Calculated properties

r2SCAN run on AgZn2InSe4 (I-42m) finished: volume = 25.2 Å³ per atom
r2SCAN run on orthorhombic perovskite LaInO3 finished: volume = 14.1 Å³ per atom [measured: volume = 13.97 Å³/atom (295 K, diffraction)]
r2SCAN+rVV10 run on RbAsF6 (R-3) finished: volume = 14.3 Å³ per atom
r2SCAN run on YMg4Pd (Cmcm) finished: volume = 22.7 Å³ per atom
r2SCAN run on NdBiO2Cl2 (P4/nmm) finished: volume = 18.8 Å³ per atom
r2SCAN run on Y3NiSn3 (C2/m) finished: volume = 24.5 Å³ per atom
r2SCAN run on UCo2Ga (P2_1/m) finished: volume = 15.4 Å³ per atom
r2SCAN+rVV10 run on SmPO4 (P6_222) finished: volume = 14.9 Å³ per atom [measured: SmPO4 (P21/c): volume = 11.76 Å³/atom (diffraction)]
rev-vdW-DF2 run on La4ON2 (R-3m) finished: volume = 20.9 Å³ per atom
r2SCAN run on Ti2VPd (P4/mmm) finished: volume = 15.4 Å³ per atom
HSEsol run on Bi2TiO5 (Cmc2_1) finished: volume = 15.1 Å³ per atom
r2SCAN run on Li6Hg3In (P2_1/m) finished: volume = 17.8 Å³ per atom
r2SCAN run on Zr3Ti2Si3 (P63/mcm) finished: volume = 17.5 Å³ per atom
HSE06+D3 run on PdSe2O5 (C2/c) finished: volume = 14.3 Å³ per atom [measured: volume = 14.49 Å³/atom (193 K, diffraction)]
r2SCAN run on CaCd2As2 (P-3m1) finished: volume = 24.2 Å³ per atom [measured: volume = 23.99 Å³/atom (diffraction)]
r2SCAN run on Ac5Pd2O12 (C2/m) finished: volume = 16.7 Å³ per atom